vdW-DF gives Cd2AuZn3 in R-3m ((0001) plane strained biaxially by +2%) a density of states within about 0.2 eV of the Fermi level of 0.237 states/eV per atom.
PET-OMAD-S (machine-learned potential) gives In3GaP3Sb in Cm a volume of 26.0 Å³ per atom.
DFT-r2SCAN predicts that BaSiS3 in C2/m has a formation energy of -1.58 eV per atom.
PET-OMat-S (machine-learned potential) predicts that HfCo4Ge3 in I4/mmm has a shear modulus (Hill average) of 45.81 GPa, a Young's modulus (Hill average) of 125.7 GPa, an elastic constant C11 of 212.2 GPa, an elastic constant C12 of 115.6 GPa, an elastic constant C13 of 150.3 GPa and an elastic constant C33 of 234.1 GPa.
DFT-r2SCAN gives YScCu2O4 in P-3m1 ((0001) plane strained biaxially by -2.4%) (remark: doubtful) a hole mass (harmonic mean over directions) of 1.621 m_e.
DD-r2SCANH gives Ba3ZnO4 in Amm2 a theoretical smallest direct gap of 4.058 eV.
DFT-PBEsol predicts that MnHg3Se4 in P-43m has a bulk modulus of 53 GPa.
DFT-r2SCAN gives CaIn2SiO6 in Cc a theoretical band gap of 2.73 eV.
DFT-PBEsol predicts that Zn3Ga2Se6 in R3 ((10-10) plane strained biaxially by -2%) has an electron effective mass of 0.14 electron masses.
MACE-MPA-0 (machine-learned potential) gives CuNbMo14 in Cmmm a volume of 15.7 Å³ per atom.
mTASK predicts that germanium tetrahydride (GeH4) in Pmma has a reflectance at 589 nm of 68.58 %, an extinction coefficient at 589 nm of 1.121, a refractive index at 193 nm of 1.453 and an extinction coefficient at 193 nm of 0.594.
DFT-HSE06 predicts that silver copper sulfide (AgCuS) in Cmcm has a theoretical band gap of 1.09 eV. Experiment gives AgCuS (room-temperature orthorhombic (beta), Cmc21) a band gap of 0.9 eV (optical diffuse reflectance).
PBEsol+DMFT gives Pd2Co3Ni2 in R3m a largest lasting moment of a d shell in the paramagnet of 1.494 μB, a largest instantaneous moment of a d shell of 1.849 μB and a mass enhancement of the quasiparticles of 3.936.
DFT-r2SCAN predicts that NdCuAl in P-62m has a formation energy of -0.40 eV per atom.
AM05 predicts that Ba6FeCoC8 in P-1 (remark: doubtful: it includes the strain energy of another functional's geometry) has a formation energy of 0.10 eV per atom.
DFT-PBEsol predicts that Fe2PtAl3 in P4/mmm has a lowest optical phonon at the zone centre (negative if imaginary) of 109.5 cm⁻¹.
PBEsol+DMFT gives SrCuNi2F8 in Cmmm a largest lasting moment of a d shell in the paramagnet of 1.935 μB and a largest instantaneous moment of a d shell of 1.952 μB.
DFT-HSE06 predicts that BaSrCa4P2Bi2 in P4mm (P4mm order with 100% unlike pairs) has an energy relative to the I4mm order of 3.767 meV/atom.
DFT-PBEsol gives Ag2GaBSe4 in Aem2 a density of 5.869 g/cm³, a mean distance to the nearest neighbour of 2.229 Å, a lattice constant a of 8.155 Å, a lattice constant b of 8.051 Å and a lattice constant c of 10.55 Å.
DFT-PBEsol predicts that RbYbSe2 in R-3m (lattice parameters set to RbEuSe2 values) has a mean distance to the nearest neighbour of 3.030 Å and a mean distance from the Yb site to its 6 nearest neighbours of 2.880 Å.
DFT-HSE06 gives NbTiN in P4/nmm (lattice parameters set to NbCrN values) (remark: doubtful) an elastic constant C33 of -285.3 GPa.
HSEsol gives TiCrB4 in P6/mmm a density of states within about 0.4 eV of the Fermi level of 0.252 states/eV per atom.
SevenNet-l3i5 (machine-learned potential) predicts that Ti3Cu4 in I4/mmm has a volume of 14.0 Å³ per atom. Experimentally, it has a volume of 13.86 Å³/atom (diffraction).
DFT-PBEsol gives Fe2PtPd4Ni5 in Pm a shortest distance from Pd to its first shell of neighbours of 2.541 Å and a longest distance from Pd to its first shell of neighbours of 2.787 Å.
DFT-r2SCAN gives CaScSb2 in I4/mmm a lattice constant a of 4.516 Å, a lattice constant c of 22.40 Å, a density of 4.779 g/cm³, a mean distance to the nearest neighbour of 3.066 Å, a shortest distance from Sc to its first shell of neighbours of 2.895 Å and a longest distance from Sc to its first shell of neighbours of 3.193 Å.
DFT-r2SCAN predicts that CoPtAs in F-43m has a theoretical band gap of 0.00 eV.
DFT-r2SCAN predicts that AlGaTeSSe in Pc has a theoretical smallest direct gap of 2.364 eV.
PET-OMAD-S (machine-learned potential) gives Au8AgPb2 in C2/m a volume of 19.6 Å³ per atom.
DFT (LDA) predicts that CrV2ZnN in P4/mmm (remark: doubtful: it includes the strain energy of another functional's geometry) has a formation energy of -0.66 eV per atom.
AM05 predicts that MnReIr8 in P4/m (spins 120° spiral) (remark: doubtful) has an energy relative to the parallel start of 18.14 meV per Mn atom.
DFT-PBEsol gives yttrium tantalate (YTaO4) in P21 a hole mass (harmonic mean over directions) of 1.875 m_e, a shear modulus (Hill average) of 87.81 GPa, a Young's modulus (Hill average) of 224.4 GPa, a Poisson's ratio (Hill average) of 0.278 and a longitudinal speed of sound in a polycrystal of 6.018 km/s. When YTaO4 (P2/c) is measured, the Young's modulus is 182 GPa (film, nanoindentation).
DFT-HSE06 gives In3AlGa2P3Sb3 in P31c a theoretical band gap of 0.65 eV.